[PBE] MnRuCo2Sn2 (space group P-3m1): magnetization M = 0.88 μ_B/atom
[PBE] ferroelectric LiNbO3 (space group R3c): theoretical bandgap energy = 3.52 eV [experiment: band gap 4.2 eV (trigonal, single crystal)]
[CHGNet 0.3.0 (machine-learned potential)] cubic perovskite cesium germanium iodide (remark: without LO-TO splitting): highest phonon wavenumber at q = 0 (without LO–TO splitting) = 61 cm^-1
[r2SCAN] L10-ordered iron palladium, at 10 GPa: magnetization M = 1.73 μ_B/atom [experiment: Fe0.5Pd0.5 (alloy, Fm-3m) at ambient pressure: saturation moment per atom 1.586 μB]